{"formula": "Co2 La1", "sg": "#227", "xc": "DFT (PBEsol)", "cell length a [angstrom]": 7.140, "expt.": "a = 7.449 Å"}
{"formula": "CaCu3", "sg": "R-3m", "xc": "optB88-vdW", "average volume per atom [Å³/atom]": 18.2}
{"formula": "TlSe-type In0.5Ga0.5Te", "xc": "HSE06 hybrid DFT", "calculated widest gap in the density of states around E_F [eV]": 0.292, "calculated E_gap (HOMO-LUMO) [eV]": 0.292}
{"formula": "RhCoNiAl3", "sg": "P4mm", "case": "(110) surface, 4.1 Å film", "xc": "BEEF-vdW", "density of states within about 0.2 eV of the Fermi energy [states/eV per atom]": 0.741, "highest spin magnetic moment among all atomic sites [μ_B]": 0.004}
{"formula": "ScNi2P2", "sg": "P-3m1", "case": "Nb substituting for Sc, 1 in 6", "xc": "DFT (PBEsol)", "density of states within about 0.4 eV of the Fermi energy [states/eV per atom]": 0.673}
{"formula": "Bi2 Co1 Ni1 Zr2", "sg": "#115", "xc": "DFT (PBEsol)", "density of states within about 0.4 eV of the Fermi energy [states/eV per atom]": 0.508, "Voigt–Reuss–Hill shear modulus [GPa]": 61.67, "VRH Young's modulus [GPa]": 159.2, "Poisson's ratio ν_H in the Hill approximation": 0.290, "polycrystalline longitudinal elastic wave velocity v_l [km/s]": 4.530, "isotropic aggregate V_S [km/s]": 2.462}
{"formula": "LaAl2C2", "sg": "P-3m1", "case": "(10-11) surface, 8.2 Å film", "xc": "vdW-DF3-opt1", "density of states within about 0.2 eV of the Fermi energy [states/eV per atom]": 0.281}
{"formula": "L21 HoCu2In", "case": "point defect Mn_Cu, substitution level 1/16", "xc": "DFT (PBEsol)", "total magnetic moment per cell [μ_B]": 33.63, "highest spin magnetic moment among all atomic sites [μ_B]": 3.691}